| Compound | Space group | System | experiment | Functional | Mean atomic volume [Å^3/atom] |
|---|---|---|---|---|---|
| Hf2ReRh | P4/mmm | - | - | LDA | 16.5 |
| Cu3Au-type Ni3Sn | - | ε_biax = +1% in the (001) plane | unstrained Ni3Sn (Pm-3m): volume = 13.03 Å³/atom (diffraction) | r2SCAN | 12.7 |
| MoCo5Si4 | #123 | - | - | PBEsol | 10.8 |
| AgMnTiS4 | #74 | ε_biax = -3% in the (001) plane | - | MACE-MPA-0 (machine-learned potential) | 19.5 |
| α-tetrathiafulvalene (C6H4S4) | - | ε_biax = +1% in the (001) plane | unstrained C6H4S4 (P21/c): volume = 14.38 Å³/atom (290 K, diffraction) | rVV10 | 13.7 |
| Cu3NiTe4 | #215 | - | - | r2SCAN | 23.9 |
| Mg3Y3PtCu2 | #189 | at a pressure of 8 GPa | - | PBEsol | 19.0 |
| ReRh5Ni2 | I4/mmm | at 16 GPa | - | MACE-MPA-0 (machine-learned potential) | 12.9 |
| UAuC2 | P4/nmm | - | - | PBEsol | 14.2 |
| Cd5Mg2Te7 | R3m | -0.8% uniaxial strain along [0001] | - | r2SCAN | 34.7 |
| Ba2Al2O5 | #123 | at a pressure of 20 GPa | - | r2SCAN | 11.9 |
| ZnTl3AsSe4 | #1 | - | - | PBEsol | 28.1 |
| BeAg2SiTe3S | #1 | - | - | r2SCAN | 25.6 |
| K2SrCd2Te4 | C2/m | -2.4% biaxial strain in the (010) plane | - | r2SCAN | 35.5 |
| Mo2VReS8 | #44 | - | - | HSE06+D3(BJ) | 16.3 |
| LiTlTiF6 | #149 | ε_biax = +1.5% in the (0001) plane | - | SevenNet-0 (machine-learned potential) | 17.1 |
| HfPt2Se6 | #12 | - | - | r2SCAN+D3(BJ) | 23.3 |
| Co3Cu | #187 | ε_biax = -1.6% in the (0001) plane | - | PET-OMat-S (machine-learned potential) | 10.8 |
| Kr | P63/mmc | - | - | PET-MAD-S 1.6+D3(BJ) (machine-learned potential) | 47.0 |
| Ti2CoAl5 | #123 | at a pressure of 1.5 GPa | - | PET-OMat-S (machine-learned potential) | 14.7 |
| Li2HgGeS2Se2 | #42 | ε_biax = +2% in the (001) plane | - | r2SCAN | 23.2 |
| rock-salt SnS | Fm-3m | - | volume = 24.39 Å³/atom (diffraction) | PBEsol | 23.6 |
| NiAg2Mn2O6 | #146 | at a pressure of 2 GPa | - | r2SCAN | 11.2 |
| Ag4CuAuTa2Te8 | #119 | - | - | r2SCAN | 31.7 |
| Co5Al | P-62m | +1% biaxial strain in the (0001) plane | - | EAM (force field) | 11.0 |
| niobium(IV) fluoride (NbF4) | #139 | ε_biax = +3% in the (001) plane | - | rVV10 | 14.2 |
| Al4SiC4 | P63mc | -1% uniaxial strain along [0001] | unstrained Al4SiC4 (P63mc): volume = 11.20 Å³/atom (298 K, diffraction) | PBEsol | 11.2 |
| NpRh2Ge2 | #139 | - | - | MACE-MPA-0 (machine-learned potential) | 17.8 |
| elemental phosphorus (P) | #205 | at a pressure of 4.5 GPa | P (Cmce) at ambient pressure: volume = 19.03 Å³/atom (293 K, diffraction) | r2SCAN+D3(BJ) | 13.6 |
| VReSe3Te | #6 | - | - | r2SCAN+D3(BJ) | 21.4 |
| LiZrCoPb | #129 | - | - | r2SCAN+rVV10 | 16.7 |
| Pd5SnPb | P4/mmm | -1% uniaxial strain along [001] | - | r2SCAN | 17.9 |